First-principles data

Calculations on gallium vanadate (space group I4̄) with r2SCAN+rVV10 yield a magnetic moment per atom of 0.00 Bohr magnetons per atom. Calculations on TiMn₂Al₅ (space group I4/mmm) with r²SCAN yield a largest atomic magnetic moment of 2.91 Bohr magnetons, a saturation magnetic polarisation J_s of 0.56 T, an absolute value of the spin polarization at E_F of 48 % and an energetic preference for ferromagnetism over the lowest-lying alternative ordering of 17 meV per magnetic atom. With r2SCAN+rVV10, we obtain for CuInGeSe₄ (space group I4̄) a heat of formation of -0.44 eV per atom. With r²SCAN, we obtain for TlMoO₂(PO₄) (space group Fddd) a magnetic moment per atom of 0.00 Bohr magnetons per atom. With HSE06, we obtain for MnIrBr₆ (space group R3̄) a calculated band gap E_g of 0.00 eV. Calculations on SrB2S4 (space group P21/c) with r²SCAN yield a heat of formation of -1.10 eV per atom. Calculations on Sc₂ZrAg (space group P4/mmm) with r²SCAN yield a magnetic moment per atom of 0.00 Bohr magnetons per atom. With r²SCAN, we obtain for the SrLaInO₄(110) surface (space group Pca2₁) an E_surf of 1.14 J m-2. Calculations on ZnV₃O₈ (space group Iba2) with r2SCAN+U (remark: the magnetic order is undecided) yield a largest atomic magnetic moment of 0.70 Bohr magnetons, a saturation magnetic polarisation J_s of 0.08 T and an energetic preference for ferromagnetism over the lowest-lying alternative ordering of 0.0 meV per magnetic atom. Calculations on BiScO₄ (space group P2/c) with r²SCAN yield a lattice contribution to the thermal conductivity along a at room temperature (Boltzmann transport, r2SCAN functional) of 11.57 W/m-K, a component of the lattice thermal conductivity tensor along b at room temperature (DFT-r2SCAN, BTE) of 10.10 W/m-K, a lattice thermal conductivity along [001] at room temperature obtained by solving the BTE with r2SCAN force constants of 12.38 W/m-K, a r2SCAN BTE mean free path Λ_50 at 50% thermal conductivity accumulation at room temperature of 82.6 nm, an isotope-pure κ_ph at room temperature, averaged over directions (BTE, r2SCAN) of 11.36 W/m-K and a r2SCAN BTE 4ph share of heat-carrying phonon scattering at room temperature of 3.0 %. With r2SCAN, for the best-conducting or the mean polarisation, we obtain for Zr₆Ge₂O (space group P4/mnc) (remark: above a zero of ε1 at 0.33 eV that is too damped to count) a lowest plasmon energy (best-conducting or mean polarization) of 16.73 eV. Calculations on the (001) surface of Cu2HgGeSe2S2 (space group C2) with r²SCAN yield an E_surf of 0.39 J m-2. Calculations on CaMgZnP₂ (space group P3m1) (temperature: 300, mass of: Ca, mass: 24.3) with Boltzmann equation in PET-MAD, on a structure that the potential relaxed and DFT didn't, with Ca's mass set to 24.3 yield an average lattice thermal conductivity at room temperature from the Boltzmann transport equation (machine-learned potential, mass of one element changed) of 4.69 W/m-K, a κ_L along the highest-κ_L direction with one element's mass modified (BTE, MLIP, 300 K) of 5.27 W/m-K, a smallest principal value of the MLIP-based BTE lattice thermal conductivity tensor at room temperature with the mass of one element artificially altered of 3.52 W/m-K, a ratio of κ_ph along the most conductive direction to that along the least conductive at room temperature with one element assigned a different mass (Boltzmann transport, ML force field) of 1.50, an average isotopically pure lattice thermal conductivity at room temperature (BTE, machine-learning potential, atomic mass of one element changed) of 4.81 W/m-K and an average phonon linewidth-to-frequency ratio at room temperature from the Boltzmann transport equation using a machine-learned potential with the mass of one element altered of 1.71 %. With r²SCAN, we obtain for SrCaGe (space group Pnma) a mean atomic volume of 30.5 Å³/atom. Measurements on it find a volume of 30.77 Å³/atom (diffraction). Calculations on HgZn3S4 (space group Pmn21) with r2SCANh yield a calculated band gap E_g of 2.39 eV. Calculations on Ag₄TeSe₅ (space group P1) with r²SCAN yield a mean atomic volume of 25.6 Å³/atom.